Simulation summary

Measurements on Sb2Te3 (R-3m) find a highest zone-centre phonon of 166.4 cm⁻¹ (Raman).
Task: estimate the r²SCAN+D3 result for rhombohedral Sb₂Te₃ (remark: without LO-TO splitting).
Answer: top zone-centre optical mode 173 cm⁻¹

Experiment gives YFe3 (R-3m) an ordered moment of 1.77 μB (polycrystal, for Fe, 2 K, mean over Fe sites).
Q: What does r²SCAN give for YFe₃ (R-3m, rhombohedral)?
A: The spin moment per Y atom is 0.52 μ_B and the spin moment per Fe atom is 2.70 μ_B.

Q: What does GGA-PBEsol give for spinel HgCr₂S₄?
A: The formation energy per atom is -0.59 eV atom⁻¹.

In experiments on LiInTe2 (I-42d), the band gap is 1.46 eV (chalcopyrite).
Q: What does r²SCAN+D3 give for chalcopyrite LiInTe₂ (I-42d, tetragonal)?
A: The computed bandgap is 1.97 eV.

When NiS (R3m) is measured, the volume is 13.96 Å³/atom (diffraction).
Q: What does GGA-PBE give for millerite (NiS) (R3m, rhombohedral)?
A: The average volume per atom is 13.9 A^3/atom.

Task: estimate the vdW-DF2 result for LiGaS₂ (Pna2₁, orthorhombic).
Answer: formation energy per atom -1.16 eV atom⁻¹

Experimentally, Li2ZrO3 (C2/c) has a = 5.422, b = 9.022, c = 5.419 Å (neutron powder diffraction, on the paper's own axes).
Q: What does HSEsol give for m-Li₂ZrO₃?
A: The a is 5.321 angstrom, the unit-cell edge length b is 8.957 angstrom, the length of lattice vector c is 5.354 angstrom and the beta is 112.06 °.

When Rh2CuSn (Fm-3m) is measured, the volume is 14.51 Å³/atom (diffraction).
Q: What does SCAN give for Heusler Rh₂CuSn?
A: The average volume per atom is 14.4 A^3/atom.